Pt4Pd3Al (C2/m, monoclinic), thallium incorporated on the aluminum sublattice (TlAl), on 1 of 4 sublattice sites by optB88-vdW (remark: doubtful: it includes the strain energy of another functional's geometry) → substitutional energy 2.92 eV
Rb2TiCl4Br2 (I4/mmm, tetragonal) by r²SCAN (remark: doubtful) → electron effective mass m* 2.42 mₑ
CoPd2 (Immm, orthorhombic) by PBEsol → V/N 13.4 A^3/atom
Ru2Co3Ni2 (Cm, monoclinic) by PBEsol+DMFT → max. long-lived d moment (PM state) 0.680 Bohr magnetons, maximum instantaneous local moment of a d shell 1.595 Bohr magnetons
Ti10ON (P-1) by r²SCAN → mean interatomic distance between nitrogen and its 6 nearest neighbouring atoms 2.056 Å
CoCuAl2 (Fm-3m), (110) surface, 8.2 Å film by LDA → computed energy band gap 0.00 eV
ScPt5P (P4/mmm, tetragonal), neutral platinum vacancy (VPt) (12-fold site), 28-atom cell, chemical potentials of the pure elements by r²SCAN+SOC (remark: doubtful: it includes the strain energy of another functional's geometry) → ΔE_f 1.56 eV
Pd2Cu3Ga8 (Cmmm, orthorhombic), silicon incorporated on the gallium sublattice (SiGa) (next to 4 Cu, 4 Ga and 2 Pd), on 1 of 16 sublattice sites by r²SCAN+SOC (remark: doubtful: it includes the strain energy of another functional's geometry) → substitutional energy 0.39 eV
VTa2NbC4 (R-3m) by PET-MAD-S 1.6 (machine-learned potential) (remark: without LO-TO splitting) → highest optical phonon frequency at Γ 659 cm^-1
TaGa2Al, (100)-oriented slab, approximately 11 Å in thickness, {110}-oriented in the parent tetragonal frame, tin in place of the outermost aluminum by r²SCAN → density of states within about 0.2 eV of the Fermi energy 0.374 states/eV per atom
Ti4CrGe3 (I4/mcm) by PBEsol → V/N 14.7 A^3/atom
ZrW2O8 (P-3m1) by HSE12s+SOC → computed energy band gap 5.03 eV [experimental value: ZrW2O8 (P213): band gap 4.0 eV]
Cu3PSe4 (Pmn21), C substituting for Se (site 2 of 3), 1 in 16 by HSE06 (remark: doubtful: it includes the strain energy of another functional's geometry) → substitutional energy 3.62 eV
CsLuTe2 (P63/mmc, hexagonal) by HSE06 → E_f -1.54 eV atom⁻¹
CoCu2Al2 (I4mm, tetragonal), manganese incorporated on the cobalt sublattice (MnCo), on 1 of 5 sublattice sites by r²SCAN → density of states within about 0.4 eV of the Fermi energy 0.390 states/eV per atom, degree of spin polarisation around E_F -21.42 %, net magnetic moment of the simulation cell (spin only) 7.001 Bohr magnetons, highest spin moment of any atom 3.531 Bohr magnetons
(101)-oriented In4Sn surface (P4/nbm, tetragonal), d_slab = 9.2 Å by HSE06 (remark: doubtful: it includes the strain energy of another functional's geometry) → surface energy γ 0.36 J m-2
AgTaO3 (P4/mbm) by PBEsol → computed direct band gap 1.429 eV
(100)-oriented Ba5Sr4 surface (I4/mmm, tetragonal), d_slab = 21.5 Å by r²SCAN+SOC → work function Φ 2.36 eV
Al3BAsP3 (Cm, monoclinic) by PET-MAD-S 1.6 (machine-learned potential) → longitudinal wave speed c_L in a polycrystal 7.663 km/s, polycrystalline shear wave velocity 4.546 km/s, θ_D^el 564.2 K
Fe3PdPt3Ni2 (Cm, monoclinic) by EAM (force field) → polycrystalline shear wave velocity 1.762 km/s, θ_D^el 255.2 K
AgFeO2 (C2/c), (001) surface, 7.4 Å film by HSE06 (remark: doubtful: the run may have ended in a false, metastable or unconverged electronic or spin state) → magnetic moment per atom 0.58 Bohr magnetons per atom
Sr2Zn5Ge3 (Cmm2, orthorhombic), aluminum incorporated on the zinc sublattice (AlZn) (next to 1 Ge and 4 Zn), on 1 of 15 sublattice sites by optB86b-vdW (remark: doubtful: it includes the strain energy of another functional's geometry) → substitutional energy -0.02 eV
Hf3Rh2NiInAl2 (Cm, monoclinic) by mBEEF → density of states within about 0.4 eV of the Fermi energy 0.462 states/eV per atom
Hf3ZrO (P1, triclinic), carbon incorporated on the oxygen sublattice (CO) (next to 5 Hf and 1 Zr), on 1 of 6 sublattice sites by GAM → density of states within about 0.4 eV of the Fermi energy 0.615 states/eV per atom
Sc2RuNi (P4/mmm) by PET-OMat-S (machine-learned potential) → polycrystalline shear modulus in the Voigt-Reuss-Hill approximation 51.87 GPa, Hill-averaged Young's modulus 135.7 GPa, C11 210.7 GPa, C12 74.01 GPa, C13 75.16 GPa, C33 193.5 GPa
WSTe (Pmma, orthorhombic) by r²SCAN+D3(BJ) → V/N 21.8 A^3/atom
V2AlC MAX phase, germanium incorporated on the aluminum sublattice (Ge_{Al}), on 1 of 8 sublattice sites by HSE06 → density of states within about 0.4 eV of the Fermi energy 0.393 states/eV per atom
BeZnS2 (I-42d), neutral Zn vacancy, 32-atom cell, from the pure elements by r²SCAN → ΔE_f 4.34 eV
(100)-oriented K2CdCl4 surface (C2/m, monoclinic), d_slab = 17.2 Å by HISS → computed energy band gap 5.70 eV
Ba4ZnAg2Al (Pmm2, orthorhombic) by PET-OMat-S (machine-learned potential) → B_0 20 GPa
RhPtNiAl3 (P4mm, tetragonal), neutral aluminum-on-platinum antisite (AlPt), supercell size: 24 atoms by PBEsol → density of states within about 0.4 eV of the Fermi energy 0.360 states/eV per atom
Ti2NbB4 (Immm, orthorhombic) by PBEsol → lowest optical phonon frequency at Γ (imaginary shown as negative) 238.0 cm^-1